{"compound": "ScInO3", "space_group": "Pnma", "method": "HSE06", "calculated band gap [eV]": 4.45}
{"compound": "NiCu3", "space_group": "Pm-3m", "system": "on the lattice of NiPt3", "method": "HSE06", "calculated band gap [eV]": 0.00, "experiment": "unstrained Cu0.75Ni0.25 (alloy, Fm-3m): band gap = 0 eV (metallic, no gap)"}
{"compound": "BaCu2SnS3Se", "space_group": "P1", "method": "r2SCAN", "hole effective mass mh* harmonically averaged over directions [m0]": 0.586, "maximum zone-centre phonon frequency ω_max of the modelled cell [cm-1]": 365.8}
{"compound": "ordered Cd0.4Zn0.6Te", "space_group": "R3m", "method": "LDA", "remark": "doubtful: it includes the strain energy of another functional's geometry", "ΔEf [eV atom⁻¹]": -0.34}
{"compound": "delafossite YCuO2", "space_group": "R-3m", "method": "LDA", "mean atomic volume [Å³/atom]": 14.7}
{"compound": "Zn3SSe2", "space_group": "I-4m2", "system": "(001) in-plane biaxial strain of +2.4%", "method": "PBEsol", "calculated minimum direct energy gap [eV]": 1.313}
{"compound": "CdHg5S2Se4", "space_group": "P1", "method": "MACE-MPA-0 (machine-learned potential)", "remark": "without LO-TO splitting", "highest phonon wavenumber at q = 0 (without LO–TO splitting) [cm-1]": 236}
{"compound": "Rh4Fe", "space_group": "I4/m", "method": "r2SCAN", "remark": "not the ground state", "average DOS within approximately ±0.2 eV of the Fermi level [states/eV per atom]": 1.020, "spin polarization around the Fermi energy [%]": 18.80, "maximum atom-resolved spin moment [Bohr magnetons]": 3.393}
{"compound": "Na2FeBr4", "space_group": "Cmmm", "method": "PBEsol", "magnetic moment [μB/atom]": 0.57}
{"compound": "Sc4As3Te", "space_group": "Cmmm", "method": "PBEsol", "average DOS within approximately ±0.4 eV of the Fermi level [states/eV per atom]": 0.301, "VRH shear modulus G [GPa]": 55.57, "Young's modulus (Voigt–Reuss–Hill average) [GPa]": 137.6, "maximum zone-centre phonon frequency ω_max of the modelled cell [cm-1]": 278.5, "Hill-averaged Poisson ratio": 0.238, "polycrystalline longitudinal sound velocity [km s⁻¹]": 5.528}
{"compound": "In2AlPSb2", "space_group": "I-4m2", "method": "MACE-MPA-0 (machine-learned potential)", "compression modulus [GPa]": 51}
{"compound": "KVOBr3Cl", "space_group": "P1", "system": "(001) in-plane biaxial strain of -0.75%", "method": "PBEsol", "mean atomic volume [Å³/atom]": 25.2}
{"compound": "V2Ir3In", "space_group": "P4/mmm", "method": "r2SCAN", "ΔEf [eV atom⁻¹]": -0.43}
{"compound": "CGe4Si", "space_group": "P3m1", "method": "MS2", "ΔEf [eV atom⁻¹]": 0.44}
{"compound": "lead titanate", "space_group": "C2/m", "method": "HSE06", "mean atomic volume [Å³/atom]": 14.3, "experiment": "PbTiO3 (P4mm): volume = 12.67 Å³/atom (158 K, diffraction)"}
{"compound": "HfMoSn2S8", "space_group": "C2/m", "method": "optB88-vdW", "calculated band gap [eV]": 0.00}